compound  symmetry  case  method  remark  result  measured
trigonal CdPbSSe  P3m1, trigonal  +0.5% uniaxial strain along [11-20]  DFT-PBEsol  -  volume 24.6 Å³ per atom  -
trigonal S  P3_121, trigonal  -  PET-OMAD-S+D3(BJ) (machine-learned potential)  doubtful: it relaxed to a cell whose proportions differ from the given one's by over 8%  bulk modulus 28 GPa  S (amorphous, glassy): bulk modulus = 7.9 GPa (273 K)
trigonal Ta6C2N  P312, trigonal  +0.75% biaxial strain in the (0001) plane  MACE-MPA-0 (machine-learned potential)  -  volume 13.9 Å³ per atom  -
NaBr  Fm-3m  on the lattice of NaCl  DFT (LDA)  -  computed smallest direct gap 4.710 eV  unstrained NaBr (NaCl structure, Fm-3m): band gap = 7.5 eV
tetragonal ZnCoPb2S4  P4/mmm, tetragonal  -  DFT (LDA)  doubtful  largest spin moment on one atom 1.337 μB  -
tetragonal CuCaS2  P4/mmm, tetragonal  -  DFT-PBE  -  resistivity times mean free path, ρλ (in the basal plane) 13.98 10⁻¹⁶ Ω m²  -
cubic TiSrO3  -  -  vdW-DF  without LO-TO splitting  highest zone-center phonon frequency 502 cm⁻¹  highest zone-centre phonon = 544 cm⁻¹ (cubic perovskite, single crystal, 300 K, infrared ellipsometry)
orthorhombic OsB2  -  at 8 GPa  DFT-r2SCAN  -  lattice constant a 2.854 Å; lattice constant b 4.656 Å; lattice constant c 4.056 Å; density 13.06 g/cm³; mean distance to the nearest neighbour 1.924 Å; shortest distance from B to its first shell of neighbours 1.806 Å  OsB2 (Pmmn): a = 2.872, b = 4.684, c = 4.076 Å (diffraction, on the paper's own axes); OsB2 (orthorhombic, Pmmn) at ambient pressure: density = 12.83 g/cm³ (theoretical density from lattice)
TiSiO4  Pnc2  -1% biaxial strain in the (001) plane  DFT-r2SCAN  -  computed band gap 2.77 eV  -
α-Ti  P6_3/mmc, hexagonal  +1.5% uniaxial strain along [1-100]  DFT-PBE  -  density of states within about 0.2 eV of the Fermi level 1.104 states/eV per atom; energy relative to the unstrained cell 1.451 meV/atom; uniaxial stress, positive in tension 1.732 GPa  -
wurtzite CdTe  -  +3% biaxial strain in the (0001) plane  PET-OMat-S (machine-learned potential)  -  lowest optical phonon at the zone centre (negative if imaginary) 28.89 cm⁻¹  -
B1 ZnTe  -  -  PET-OMat-S (machine-learned potential)  -  volume 24.2 Å³ per atom  ZnTe (F-43m): volume = 28.08 Å³/atom (diffraction)